Within DFT-PBEsol, SnGe3Si8 [P3m1] (+2.4% biaxial strain in the (0001) plane) is found to have a strain energy per atom of 13.44 meV per atom and an average in-plane normal stress (+ tensile, − compressive) of 4.055 GPa. CoPtNi2Si4 [Pm] was studied in SevenNet-0 (machine-learned potential), where its lowest q = 0 optical phonon frequency ν_opt (minus sign if imaginary) equals 90.00 1/cm. HfWSi2 (hafnium tungsten silicide) [P4/mmm] was studied in DFT-PBEsol, where its density of states within about 0.2 eV of the Fermi energy equals 0.619 states/eV per atom and its ⟨vF⟩ equals 3.876 10⁵ m/s. PbYPI2 [P-6m2] (at 2 GPa) was studied in PBE+D3(BJ), where its calculated bandgap equals 0.37 eV. Within rVV10, ordered W0.5Mo0.5SeTe [P-6m2] (+2.25% uniaxial strain along [1-100]) is found to have a lowest q = 0 optical phonon frequency ν_opt (minus sign if imaginary) of 20.98 1/cm. ordered Sr0.75Ca0.25Se [Cmmm] (-2.4% biaxial strain in the (001) plane) was studied in GW (G0W0@PBEsol), where its calculated bandgap equals 3.38 eV. A free-standing 2D crystal of ordered SnS1.5Se0.5 (+6% uniaxial strain along a shortest lattice vector) was studied in DFT-r2SCAN, where its in-plane transverse strain equals -1.532 %. ordered Ge1.5Sn1.5N4 [Pm] was studied in MACE-MPA-0 (machine-learned potential), where its lowest q = 0 optical phonon frequency ν_opt (minus sign if imaginary) equals 58.92 1/cm. Al3Ga2BN6 [P3m1] was studied in MACE-MPA-0 (machine-learned potential), where its C11 equals 202.7 GPa, its C12 equals 263.8 GPa, its C13 equals 87.81 GPa, its C33 equals 417.6 GPa and its C44 equals 76.22 GPa. TaFeLaCsO6 [F-43m] was studied in vdW-DF-C09, where its net magnetic moment μ equals 0.49 μ_B/atom. Within DFT-PBE, ordered Hg0.25Zn0.75S0.75Se0.25 [P3m1] is found to have a C13 of 36.84 GPa, a C33 of 118.0 GPa and a C44 of 22.04 GPa. ordered W0.5Mo0.5Se2 [P-6m2] (+4.5% biaxial strain in the (0001) plane) was studied in r²SCAN+rVV10, where its mean atomic volume equals 22.1 Å³ per atom. Within AM05, Ga2CO [P3m1] is found to have a mean atomic volume of 12.3 Å³ per atom. ZnSnO3 (zinc tin oxide) [R32] (at 5 GPa) was studied in PBE0@PBE, where its calculated bandgap equals 3.91 eV. Experimentally, ZnSnO3 (phase not stated) has a band gap of 3.5 eV (1e+20 carriers per cm³). Within DFT-PBEsol, GaB2N2Sb [P3m1] is found to have a mean atomic volume of 11.7 Å³ per atom. Within DFT-PBEsol, Sr [Im-3m] is found to have an a-axis length of 4.677 angstrom, a volumetric mass density of 2.844 g/cm³ and an avg. NN distance rNN of 4.050 angstrom. Experiment gives it a = 4.87 Å (β, bcc, phase stable above 547 C) and a density of 2.52 g/cm³ (γ, bcc, high-temperature phase, actual measurement temperature unclear). SnSi5C6 [R3] (-1.5% uniaxial strain along [1-100]) was studied in GFN1-xTB (tight binding), where its calculated bandgap equals 2.71 eV. TaNbC (tantalum niobium carbide) [P3m1] (-0.75% biaxial strain in the (0001) plane) was studied in PET-MAD-S 1.6 (machine-learned potential), where its mean atomic volume equals 13.8 Å³ per atom. Co4SiGe3 [Pm] (on the lattice of Pt4SiGe3) was studied in DFT-PBEsol, where its density of states within about 0.2 eV of the Fermi energy equals 0.856 states/eV per atom. Within DFT-PBEsol, Ge2N2O [Cmc2_1] is found to have a bulk modulus K of 78 GPa. A free-standing 2D crystal of WSSe (+1% biaxial strain in its plane) was studied in DFT-PBEsol, where its lowest q = 0 optical phonon frequency ν_opt (minus sign if imaginary) equals 200.6 1/cm. NbP (niobium phosphide) [P-6m2] was studied in DFT-PBE, where its mean atomic volume equals 16.0 Å³ per atom. Within DFT-r2SCAN, β-Si3N4 (started as P63) is found to have a mean atomic volume of 10.4 Å³ per atom. In the lab, it shows a volume of 10.40 Å³/atom (295 K, diffraction). TiAlN2 [P4/mmm] was studied in MACE-MPA-0 (machine-learned potential) (remark: without LO-TO splitting), where its highest-frequency Γ mode without LO–TO splitting equals 497 1/cm. Ge2SbBiTe5 [P3m1] was studied in rev-vdW-DF2, where its volumetric mass density equals 6.702 g/cm³, its avg. NN distance rNN equals 3.017 angstrom, its a-axis length equals 4.302 angstrom, its c-axis length equals 17.22 angstrom and its average distance from the Bi site to its 6 nearest neighbors equals 3.166 angstrom. 3C-SiC was studied in DFT-PBEsol, where its calculated minimum direct band gap equals 4.439 eV. When it is measured, the smallest direct gap is 6.0 eV (3C, 298 K). ordered Zr0.25Ti0.75O2 [P2] (at 5 GPa) was studied in MACE-MPA-0 (machine-learned potential), where its lowest q = 0 optical phonon frequency ν_opt (minus sign if imaginary) equals 101.6 1/cm. cotunnite-type ZrO2 [Pnma] was studied in BLYP, where its mean atomic volume equals 10.7 Å³ per atom. Measurements on ZrO2 (P21/c) find a volume of 11.72 Å³/atom (diffraction). PtCo2Ni [P3m1] (-2.4% uniaxial strain along [1-100], other dimensions held) was studied in DFT-PBEsol, where its net magnetic moment μ equals 1.08 μ_B/atom. A free-standing 2D crystal of MoS2 (molybdenum sulfide) (on the lattice of MoSe2) was studied in DFT-PBEsol (remark: without LO-TO splitting), where its highest-frequency Γ mode without LO–TO splitting equals 452 1/cm. rocksalt SnS was studied in DFT-PBEsol, where its mean atomic volume equals 23.6 Å³ per atom. Experimentally, SnS (Fm-3m) has a volume of 24.39 Å³/atom (diffraction). Within DFT-r2SCAN, MoKAsCl2 [P-6m2] is found to have a calculated bandgap of 0.00 eV.